We ran DFT-HSE06 on Mn2ZnAl6Sb6Te3 (space group R3) and found that its calculated band gap is 1.98 eV.
When Hf3ON3 (space group I-43m) is calculated with DFT-r2SCAN, the net spin moment is 0.00 μB/atom.
When nitryl fluoride (space group Cmc2_1) is calculated with r2SCAN+rVV10, the density is 2.09 g/cm3, the ΔE vs. competing phases is -136 meV per atom and the cohesion energy is 3.35 eV per atom. Measurements on NO2F (solid) find a density of 1.92 g/cm³.
When ScTi13N16 (space group P4/mmm) is calculated with DFT-r2SCAN, the absolute reflectance anisotropy between polarizations at 633 nm is 1 points, the mean imaginary relative permittivity ε″ due to interband transitions in the 800–2500 nm range is 4.3, the mean absorption cross section per unit volume of a small sphere in water at wavelengths from 700 to 1350 nm is 16.5 μm² per μm³ and the mean absorption cross section per unit volume of a small sphere in water at wavelengths from 400 to 700 nm is 16.1 μm² per μm³.
When a TiSnF6(110) slab (space group P1) is calculated with DFT-r2SCAN, the surface energy per unit area is 0.22 J/m².
We ran DFT-r2SCAN on PdGe (space group Cmcm) and found that its mean atomic volume is 16.1 Å3/atom. As measured, PdGe (Pnma) has a volume of 15.75 Å³/atom (diffraction).
When Cs2RbCa2Mo2O8(AsO4) (space group C2/c) (temperature: 300) is calculated with Boltzmann equation in the hybrid HSE06, the average lattice thermal conductivity at 300 K (HSE06) is 0.72 W/(m·K), the lowest directional lattice thermal conductivity at 300 K from the Boltzmann transport equation with HSE06 is 0.58 W/(m·K), the ratio of maximum to minimum directional lattice thermal conductivity at 300 K from the Boltzmann transport equation with HSE06 is 1.52, the average phonon linewidth-to-frequency ratio at 300 K from the Boltzmann transport equation with HSE06 is 5.56 % and the relative coherence contribution to the lattice thermal conductivity at 300 K (BTE, HSE06) is 48.64 %.
We ran DFT-r2SCAN on a LiCoBeSi(331) slab (space group F-43m) (spin polarisation off) and found that its surface energy per unit area is 1.39 J/m².
We ran DFT-r2SCAN on trititanium pentaoxide (space group C2/m) and found that its enthalpy of formation is -3.21 eV per atom. Experiment gives it a formation enthalpy of -3.1862 eV/atom (298 K).
When KAu8Ga14 (space group I4mm) is calculated with r2SCAN+rVV10, the bulk modulus B0 is 86 GPa.
When the (211) surface of HfBeGa2 (space group P4/mmm) is calculated with DFT-PBEsol, the surface energy per unit area is 1.75 J/m².
When K2SeS4 (space group C2/c) is calculated with DFT-HSE06, the calculated band gap is 2.05 eV.
We ran r2SCAN+rVV10 on mercurous perrhenate (space group P-1) and found that its mean atomic volume is 16.6 Å3/atom.
We ran r2SCAN+U on Ni2Rh3O8 (space group R-3m) and found that its enthalpy of formation is -0.93 eV per atom.
We ran DFT-r2SCAN on the (0001) surface of Cu15Zn8GeS24 (space group P3m1) and found that its surface energy per unit area is 0.50 J/m².
We ran r2SCAN, from the Fermi surface on Y3GaN2 (space group P6_3/mmc) and found that its average plasma frequency ωp is 3.68 eV.
We ran DFT-r2SCAN on a Rb4La2BiSbF16(10-1) slab (space group P1) and found that its surface energy per unit area is 0.42 J/m².
We ran DFT-r2SCAN on KNaLiAs (space group P6_3mc) and found that its net spin moment is 0.00 μB/atom.
We ran DFT-r2SCAN on Be2MoO4 (space group Pnma) and found that its enthalpy of formation is -2.26 eV per atom.
We ran DFT-HSE06 on BeWN2 (space group P6_3mc) and found that its mean atomic volume is 8.8 Å3/atom.
When ScNiZn (space group Cmcm) is calculated with DFT-r2SCAN, the modulus of rigidity (G) is 52 GPa and the E-modulus is 136 GPa.
When NaGa3(SeO4)2F6 (space group R-3m) is calculated with a calculation of effective masses (r2SCAN on HSE06's structure, without spin-orbit coupling), the energy separation between the CBM and the opposite-spin conduction band edge is 0.00 eV, the splitting between the lowest and next conduction bands at the conduction band minimum is 1.77 eV, the minimum splitting between the top two valence bands near the VBM is 0.00 eV, the smallest principal effective mass of holes is 8.27 m_0, the mh* along the heaviest direction is 9.44 m_0 and the magnitude of the exchange splitting of the valence band edge is 0.00 eV.
We ran DFT-r2SCAN on Zr2CN (space group P4/mmm) and found that its transport spin polarisation Pt (negative for minority spin) is 0.00 %, its smallest principal value of the plasma frequency tensor is 6.02 eV, its largest principal value of the plasma frequency tensor is 6.44 eV, its ρλ product is 11.5 10⁻¹⁶ Ω m², its product of bulk resistivity and mean free path along the most favourable axis is 10.9 10⁻¹⁶ Ω m² and its resistivity times electron mean free path along the axis where the product is largest is 11.9 10⁻¹⁶ Ω m².
We ran r2SCAN+rVV10 on magnesium selenide (space group Cmcm) and found that its net spin moment is 0.00 μB/atom.
We ran DFT-r2SCAN on MgBeS2 (space group Pna2_1) and found that its high-frequency dielectric constant ε∞ (r2SCAN) is 4.34.
We ran DFT-r2SCAN on a Ba2Te7O16(20-1) slab (space group C2) and found that its surface energy per unit area is 0.25 J/m².
When the (001) surface of WSiO5 (space group Pnma) is calculated with DFT-r2SCAN, the surface energy per unit area is 1.15 J/m².
When gallium orthovanadate (space group Cc) is calculated with r2SCAN, of the electrons alone, at long wavelengths, the birefringence is 0.069 and the refractive index is 1.787.
When BaGd2O4 (space group Pnma) is calculated with DFT-HSE06, the phonon MFP at 50% of cumulative κL at 300 K from the HSE06 Boltzmann transport equation is 25.4 nm and the 4ph share of the total scattering rate of heat-carrying phonons at 300 K (HSE06 phonon BTE) is 7.3 %.
When SrHg4Cd (space group P-6) is calculated with r2SCAN, from the Fermi surface, the average plasma frequency ωp is 4.34 eV.
When orpiment (arsenious sulfide) (space group P2_1/c) is calculated with r2SCAN+rVV10, the density is 3.46 g/cm3, the ΔE vs. competing phases is -27 meV per atom and the cohesion energy is 3.24 eV per atom. As measured, As2S3 (P21/c) has a density of 3.49 g/cm³ (orpiment, from X-ray cell). As measured, As2S3 (phase not stated) has a cohesive energy of 3.32 eV per atom (heats of formation).
We ran a learned potential, on a structure that the potential relaxed and DFT didn't on Rb3LiCl4 (space group R-3c) and found that its equilibrium volume V0 from ML force field relaxation only (no DFT relaxation) is 30.75 Å3/atom, its MLIP formation energy (MLIP-relaxed structure, no DFT relaxation) is -2.202 eV per atom and its energy relative to competing phases from a machine-learning potential, on a geometry optimized with the potential but not with DFT is 22 meV per atom.